hexagonal SrAuP (P-6m2), (11-20)-oriented surface, 4.3 Å film
functional: HSE06
calculated band gap: 0.77 eV

tetragonal La₃CoBi (I4/mcm)
functional: MACE-MPA-0 (machine-learned potential)
remark: doubtful
energy of formation: -0.52 eV/atom

Ni2Zn2Ge (P-3m1), (10-10) surface, 3.4 Å film
functional: HSE06
density of states within about 0.2 eV of the Fermi level: 0.418 states/eV per atom

monoclinic Na₂Ga₂O₂SSe (Pm), neutral antisite sulfur on the selenium sublattice (SSe), 32-atom cell, from the pure elements
functional: r2SCAN
defect formation energy: -0.36 eV

TiNb3Co7Cu (R3m), Ag substituting for Cu, 1 in 4
functional: optPBE-vdW
density of states within about 0.4 eV of the Fermi level: 1.395 states/eV per atom

tetragonal Hf₂TiPt₉ (P4/mmm)
functional: optPBE-vdW
density of states within about 0.4 eV of the Fermi level: 0.459 states/eV per atom

trigonal Ta₂TiSiC₄ (P3m1), (11-20)-oriented surface, 4.9 Å film
functional: PET-OMAD-S (machine-learned potential)
surface energy: 2.13 J/m2

orthorhombic CaAg₂ (Imma), neutral vacancy on the silver sublattice (VAg), 24-atom cell, Ag-rich
functional: r2SCAN+D4
defect formation energy: 0.74 eV

fcc Fe (Fm-3m), cadmium at a substitutional site (CdFe), 1 in 27
functional: r2SCAN+rVV10
substitution energy: 1.10 eV

NiF3 (R-3), (11-20) surface, 4.8 Å film
functional: MS0
net moment: 0.25 μB/atom

CdI2-type SiS₂, silicon-site molybdenum (MoSi), 1 in 9
functional: r2SCAN+rVV10
lattice constant a: 3.318 Å
lattice constant c: 5.840 Å
mean distance from the doped site to its 6 nearest neighbours: 2.417 Å
change in volume per atom: 1.404 %

tetragonal NbRhAu (I4mm), (100)-oriented surface, 8.4 Å film
functional: HSE06
remark: doubtful: it includes the strain energy of another functional's geometry
surface energy: 2.39 J/m2

ZnAs2 (P43212)
functional: r2SCAN
volume: 23.3 Å³/atom
measured: ZnAs2 (P21/c): volume = 23.29 Å³/atom (diffraction)

HfPdAu2 (Pmmn), (001) surface, 20.0 Å film
functional: PBEsol
density of states within about 0.2 eV of the Fermi level: 0.506 states/eV per atom

Pt4InP (P4/mmm), neutral P vacancy, 24-atom cell
functional: r2SCAN
mean outward shift of the defect site's first shell of neighbours: -0.038 Å
largest shift of a host atom: 0.038 Å

tetragonal Cr₆MnFe (P4/mmm), iron-site platinum (PtFe), 1 in 4
functional: r2SCAN
remark: doubtful
mean distance from the doped site to its 8 nearest neighbours: 2.647 Å

monoclinic Ca₂FeIrO₆ (C2/m)
functional: PBEsol
remark: not the ground state
density of states within about 0.4 eV of the Fermi level: 0.602 states/eV per atom
spin polarisation near the Fermi level: -31.63 %
largest spin moment on one atom: 1.961 μB

tetragonal La₂ZnN₂ (I4/mmm), zinc-site aluminum (AlZn), 1 in 5
functional: HSE06
substitution energy: -0.96 eV

trigonal RuCo₃ (P-3m1), (10-10)-oriented surface, 4.4 Å film
functional: HSEsol
calculated band gap: 0.00 eV

TaRh₃, (0001) slab, about 11 Å thick, with Ni for the outermost Rh
functional: HSE12s
work function: 4.63 eV

orthorhombic MgPtP (Pmc2₁), phosphorus-site carbon (CP) (site 1 of 2), 1 in 8
functional: HISS
density of states within about 0.4 eV of the Fermi level: 0.142 states/eV per atom

Hg3SeTe2 (P3m1)
functional: M06-SX
calculated gap between filled and empty levels: 0.109 eV

trigonal Mg₄Rh₂Ag₃ (P-3m1), (10-10)-oriented surface, 11.5 Å film
functional: mBEEF
work function: 4.09 eV

Sc3Pd12In (P4/mmm)
functional: TM
density of states within about 0.4 eV of the Fermi level: 0.702 states/eV per atom

trigonal Hf₆NiSe₂ (P31m), neutral native nickel interstitial (Niᵢ), 27-atom cell, from the pure elements
functional: PBEsol
defect formation energy: 1.24 eV

tetragonal Sc₃Ir₂Zn (P4/mmm), (101)-oriented surface, 6.1 Å film
functional: HSE06
remark: doubtful: it includes the strain energy of another functional's geometry
surface energy: 2.06 J/m2

tetragonal LaNi₂BiAs (P4/nmm), (100)-oriented surface, 4.4 Å film
functional: r2SCAN
remark: doubtful: the cells may differ in a second way, such as a distortion that only some of them made, so their differences needn't come from the stated change
work function: 4.05 eV

tetragonal TiAg₄ (I4/m)
functional: r2SCAN+SOC
remark: doubtful: the average over energy may be far from the value at the Fermi level itself, and can even change the other way
density of states within about 0.2 eV of the Fermi level: 0.634 states/eV per atom

orthorhombic HfTiSi₂O₈ (Immm), neutral antisite silicon on the titanium sublattice (SiTi), 48-atom cell
functional: r2SCAN
mean outward shift of the defect site's first shell of neighbours: -0.117 Å
largest shift of a host atom: 0.119 Å

LiZnPO4 (I-4), Sn substituting for P, 1 in 5
functional: PBEsol
net spin moment of the cell: 1 μB
largest spin moment on one atom: 0.154 μB

Co6Ni3Cu (Amm2)
functional: EAM (force field)
bulk modulus: 174 GPa

SnSi4 (Imm2)
functional: r2SCAN+rVV10
remark: doubtful: it includes the strain energy of another functional's geometry
energy of formation: 0.10 eV/atom